First-principles data

monoclinic Al2 O1 S5 Si2 in Cm, no. 8 by LAK => mean atomic volume 18 Å³ per atom
orthorhombic Hf2 N4 Ti1 Zr1 in Pmm2, no. 25 by r²SCAN => mean atomic volume 11 Å³ per atom
monoclinic Ag3 Mg2 Si4 Sr2 Zn1 in Cm, no. 8 by PBEsol => mean atomic volume 20 Å³ per atom
tetragonal La1 Pb1 Zr1 in P4/nmm, no. 129 by PBEsol => mean atomic volume 29 Å³ per atom
tetragonal Pb1 Sn1 in P4/mmm, no. 123 by LDA => mean atomic volume 27 Å³ per atom
cubic Ba1 F6 Sn1 in Fm-3m, no. 225, biaxially strained by +1.6% in the (001) plane by HSE06 => mean atomic volume 24 Å³ per atom
rock-salt InP by PBEsol => mean atomic volume 20 Å³ per atom [measured: InP (F-43m): volume 25.27 Å³/atom (diffraction)]
Li2TlAlSe4 in I-4, -3% biaxial strain in the (001) plane by r²SCAN => mean atomic volume 25 Å³ per atom
tetragonal Cu1 Ge1 Si1 Zr1 in P4/nmm, no. 129 by PBEsol => mean atomic volume 16 Å³ per atom
rhombohedral Mg1 Se2 Zn1 in R-3m, no. 166, biaxially strained by -1.2% in the (10-10) plane by r²SCAN => mean atomic volume 19 Å³ per atom
low-pressure Mg3BN3, biaxially strained by +0.5% in the (11-20) plane by PBEsol => mean atomic volume 12 Å³ per atom [measured: unstrained Mg3BN3 (P63/mmc): volume 12.46 Å³/atom (diffraction)]
rhombohedral Hg3 Se1 Sn1 Te3 in R3m, no. 160 by PET-OMAD-S (machine-learned potential) => mean atomic volume 27 Å³ per atom